Within r²SCAN, ScAlIn₂O₆ (#146) is found to have a computed band gap of 3.4 eV.
An isolated sheet of rhombohedral tungsten disulphide (N = 4 layers) was studied in r2SCAN+rVV10, where its computed band gap equals 1.1 eV. Experimentally, WS2 (3-layer polytype, R3m) has an optical gap of 1.7 eV (nanostructure, 2 layers, photoluminescence).
the (101̄0) Mg₂SnZn₃S₃Se₃ surface (#157) (12.1 Å thick film) was studied in HSE06@PBE, where its computed band gap equals 2.2 eV.
Within r2SCAN+SOC, HfNb₂Mo₃N₆ (#189) is found to have a computed band gap of 0.0 eV.